Computed values

| formula | symmetry | system | theory | remark | result | experiment |
|---|---|---|---|---|---|---|
| lithium fluoride (LiF) | - | - | PET-MAD-S 1.6 (machine-learned potential) | - | bulk elastic modulus 70 GPa | bulk modulus = 66.5 GPa (isothermal, static compression) |
| La2CuGa | P4/mmm | - | MACE-MPA-0 (machine-learned potential) | - | single-crystal elastic constant C44 26.51 GPa; Voigt-Reuss-Hill Poisson ratio ν$_{VRH}$ 0.314; polycrystalline longitudinal sound velocity 3.360 km s⁻¹; transverse elastic wave velocity in the polycrystal 1.750 km s⁻¹; Debye temperature from elastic constants 198.0 K | - |
| InGaAsSb | R3m | -2% biaxial strain in the (0001) plane | r2SCAN meta-GGA | - | density of states N(E) averaged over approximately E$_{F}$ ± 0.2 eV 0.076 states/eV per atom | - |
| GeHf$_{3}$O$_{8}$ | Pmmm | - | HSE06@PBE | - | calculated E$_{g}$^dir 3.059 eV | - |
| Fe$_{3}$Ni$_{2}$ | P4/mmm | - | revTPSS | - | magnetic moment per atom 1.85 Bohr magnetons per atom | Fe0.6Ni0.4 (alloy, Fm-3m): saturation moment per atom = 1.82 μB |
| MgSO4 | F-43m | at 1.5 GPa | DFT (PBEsol) | - | calculated band gap E$_{g}$ 5.48 eV | - |
| Pt$_{2}$Al | P$\bar{3}$m1 | on the lattice of Ni2Al | r2SCAN+rVV10 | doubtful: a control may not isolate what it is meant to, or may not be quite as described | density of states N(E) averaged over approximately E$_{F}$ ± 0.2 eV 0.300 states/eV per atom | - |
| IrSi | F-43m | - | WC | - | density of states N(E) averaged over approximately E$_{F}$ ± 0.2 eV 0.373 states/eV per atom; average Fermi velocity 8.353 10⁵ m/s | - |
| Hf$_{2}$ZrTaO$_{8}$ | Amm2 | -4.5% uniaxial strain along [010] | DFT (PBE) | doubtful: the average over energy may be far from the value at the Fermi level itself, and can even change the other way | density of states N(E) averaged over approximately E$_{F}$ ± 0.4 eV 0.318 states/eV per atom | - |
| ordered PbS$_{0.5}$Te$_{0.5}$ | P3m1 | - | DFT-LDA | - | calculated E$_{g}$^dir 1.016 eV | - |
| ZrSeTe | P-6m2 | on the lattice of WSeTe | PBE+D3(BJ) | - | density of states N(E) averaged over approximately E$_{F}$ ± 0.2 eV 0.769 states/eV per atom | - |
| PbTiTa$_{2}$Se$_{8}$ | Cm | - | DFT (PBEsol) | - | atomic volume 26.5 A^3/atom | - |
| ScSbSTe$_{2}$ | - | nanosheet | HSEsol | doubtful: the step to a band edge, which was taken from another method's bands, may not hold here | valence band maximum below the vacuum level 5.31 eV | - |
| TiVO4 | I-4m2 | started as F222 | WC | doubtful: it includes the strain energy of another functional's geometry | ΔE$_{f}$ -2.69 eV per atom | - |
| HfSSe | - | sheet | HSE06 hybrid DFT | - | calculated band gap E$_{g}$ 1.58 eV | - |
| platinum (Pt) | - | - | revTPSS | - | single-crystal elastic constant C44 75.28 GPa; Voigt-Reuss-Hill Poisson ratio ν$_{VRH}$ 0.399; polycrystalline longitudinal sound velocity 4.174 km s⁻¹; transverse elastic wave velocity in the polycrystal 1.713 km s⁻¹; Debye temperature from elastic constants 233.9 K | C44 = 77 GPa (fcc), Poisson's ratio = 0.39 (298 K, annealed), longitudinal speed of sound = 3.96 km/s (298 K), transverse speed of sound = 1730 m/s (293 K), Debye temperature = 240 K (compiled low-temperature limit) |